Simulation summary

Formula; Space group; System; Method; V/N [Å³ per atom]; experimental value
Ag₁₆Hg₈MoSi₇O₃₂; P2; -; r²SCAN; 14.6; -
Cd₄TeS₃; P4̄3m; -; r²SCAN; 27.6; -
Ag24Mg7InF48; P-1; -; r²SCAN; 13.4; -
Mg₂₇TeSe₂₆; Fm3̄m; -; r²SCANh; 20.6; -
K3BiO3; I-43m; -; HSE06+D3; 20.6; -
ZrTiMo; I4mm; -; r²SCAN; 18.5; -
HgSn2As2; C2/m; no spin; r²SCAN+rVV10; 26.4; -
RbIn₄; I4/mmm; -; r²SCAN+rVV10; 30.2; -
Ba₈BeSn₇O₁₆; P1; -; r²SCANh; 19.4; -
Na2UTiO6; R3; -; r²SCAN; 13.4; -
skutterudite RhSb₃; -; -; r²SCAN; 25.2; volume 24.59 Å³/atom (diffraction)
LiSrN; P42/mmc; -; r²SCAN+rVV10; 17.9; -
ZrTaC₂; R3̄m; -; r²SCAN+rVV10; 11.9; -
Ti₂VRh₅; Pbam; -; r²SCAN; 14.1; -
TbVO₃; Pnma; -; r²SCAN+U; 11.3; -
Sr5Bi3O; I4/mcm; -; r²SCAN+rVV10; 33.1; -
spinel CdAl2S4; Fd-3m; -; r²SCAN+rVV10; 19.3; CdAl2S4 (I-4): volume 22.82 Å³/atom (diffraction)
ScTaB₄; Immm; -; r²SCAN+rVV10; 9.3; -
brownmillerite Sr₂In₂O₅; -; -; r²SCAN+rVV10; 15.4; volume 15.46 Å³/atom (diffraction)
Y₂Mn₃RuGe₄; P4̄m2; -; r²SCAN; 17.7; -
Cu₂CdGeTeSe₃; Cm; -; r²SCAN+rVV10; 24.1; -
Ho₆FeBi₂; P6̄2m; -; r²SCAN+rVV10; 27.0; volume 27.00 Å³/atom (diffraction)
YZr2Sn; Cmcm; -; r²SCAN; 25.7; -
Sc5HfC4; C2/m; -; r²SCAN; 15.5; -